LiZn [Pm-3m]
functional: PET-OMat-S (machine-learned potential)
remark: without LO-TO splitting
highest Γ-point phonon frequency: 335 1/cm

rutile HfO2 [P42/mnm]
functional: PBEsol
remark: doubtful; without LO-TO splitting
highest Γ-point phonon frequency: 799 1/cm
experimental value: HfO2 (monoclinic, P21/c): highest zone-centre phonon 774 cm⁻¹ (highest Raman-active mode, Raman spectroscopy)

Al3O6Sc [Pm]
functional: MACE-MPA-0 (machine-learned potential)
remark: without LO-TO splitting
highest Γ-point phonon frequency: 849 1/cm

L11 CuNi, 1.5 GPa
functional: EAM (force field)
remark: without LO-TO splitting
highest Γ-point phonon frequency: 310 1/cm

GaInSSe, sheet
functional: LDA
remark: without LO-TO splitting
highest Γ-point phonon frequency: 325 1/cm

InAlBi2 [P3m1]
functional: SevenNet-l3i5 (machine-learned potential)
remark: without LO-TO splitting
highest Γ-point phonon frequency: 191 1/cm

Mg3O4Zn [Pm-3m], 10 GPa
functional: PBEsol
remark: without LO-TO splitting
highest Γ-point phonon frequency: 557 1/cm

AlGaNP [R3m], 5 GPa
functional: PBE
remark: without LO-TO splitting
highest Γ-point phonon frequency: 679 1/cm

FeLiP [P4/nmm], uniaxial [001] strain of -3%
functional: PBEsol
remark: without LO-TO splitting
highest Γ-point phonon frequency: 437 1/cm

Al4N3P [Amm2]
functional: r2SCAN
remark: without LO-TO splitting
highest Γ-point phonon frequency: 676 1/cm

Co3PtSi8 [Cmmm]
functional: GFN1-xTB (tight binding)
remark: without LO-TO splitting
highest Γ-point phonon frequency: 416 1/cm

CoIrNi2Si4 [Pm]
functional: MACE-MPA-0 (machine-learned potential)
remark: without LO-TO splitting
highest Γ-point phonon frequency: 395 1/cm

B3GaN2P2 [P3m1]
functional: PET-OMat-S (machine-learned potential)
remark: without LO-TO splitting
highest Γ-point phonon frequency: 955 1/cm

MoSTe [R3m], +1.2% (0001) biaxial strain
functional: PET-OMat-S+D3(BJ) (machine-learned potential)
remark: without LO-TO splitting
highest Γ-point phonon frequency: 423 1/cm

GeLi2O3 [Cmc2_1], ε_biax = +1% in the (010) plane, all other strains zero
functional: PBE
remark: without LO-TO splitting
highest Γ-point phonon frequency: 757 1/cm

GaInN2 [P3m1]
functional: GFN1-xTB (tight binding)
remark: without LO-TO splitting
highest Γ-point phonon frequency: 465 1/cm

Al2BiO6Sc [I-42m]
functional: MACE-MPA-0 (machine-learned potential)
remark: without LO-TO splitting
highest Γ-point phonon frequency: 751 1/cm

Hg2O [Pn-3m], in the Ag2O lattice
functional: r2SCAN
remark: without LO-TO splitting
highest Γ-point phonon frequency: 549 1/cm

TaVO4 [P21/c]
functional: RPBE
remark: without LO-TO splitting
highest Γ-point phonon frequency: 799 1/cm

B1 ClK
functional: r2SCAN
remark: without LO-TO splitting
highest Γ-point phonon frequency: 150 1/cm
experimental value: highest zone-centre phonon 145.4 cm⁻¹

HgTlTe [Pnma]
functional: PET-MAD-S 1.6 (machine-learned potential)
remark: doubtful: it relaxed to a cell whose proportions differ from the given one's by over 8%; without LO-TO splitting
highest Γ-point phonon frequency: 92 1/cm

Ba2O9SrTi3 [Cmmm]
functional: SevenNet-l3i5 (machine-learned potential)
remark: without LO-TO splitting
highest Γ-point phonon frequency: 704 1/cm

HfO4Ti [Pmma]
functional: PBE
remark: without LO-TO splitting
highest Γ-point phonon frequency: 980 1/cm

Bi2Co3S2 [C2/m]
functional: SevenNet-0 (machine-learned potential)
remark: without LO-TO splitting
highest Γ-point phonon frequency: 339 1/cm